HSE06+D3 gives HfOCl2 [R3m, no. 160] (pressurized to 0.5 GPa) a length of lattice vector a of 3.527 Å, a length of lattice vector c of 20.36 Å, a calculated density of 6.027 g/cc, an average distance from each atom to its closest neighbor of 2.395 Å and a mean distance between the chlorine site and the 6 closest atoms of 2.755 Å.

DFT (PBEsol) predicts that UFe4Si4 [I4/m, no. 87] ((001)-plane biaxial strain: +1.2%) (remark: not the ground state) has a length of lattice vector a of 7.653 Å, a length of lattice vector c of 4.096 Å, a calculated density of 7.942 g/cc, an average distance from each atom to its closest neighbor of 2.339 Å, a largest U–ligand distance in the first coordination shell of 3.173 Å and an out-of-plane strain normal to (001) of -0.864 %.

DFT (PBEsol) predicts that CsH3Cu2S2O10 [C2/m, no. 12] has a length of lattice vector a of 8.973 Å, a b of 6.292 Å, a length of lattice vector c of 8.757 Å, a calculated density of 3.575 g/cc, an average distance from each atom to its closest neighbor of 1.495 Å and an angle β between the conventional lattice vectors a and c of 113.8 °.

Measurements on SrSb2 (P21/m) find a = 4.887, b = 4.28, c = 9.177 Å (experimental cell quoted from ICSD entry 52307, on the paper's own axes). DFT (PBEsol) gives SrSb2 [P21/m, no. 11] a length of lattice vector a of 4.836 Å, a b of 4.314 Å, a length of lattice vector c of 8.976 Å, a calculated density of 6.030 g/cc, an average distance from each atom to its closest neighbor of 3.083 Å and an angle β between the conventional lattice vectors a and c of 103.1 °.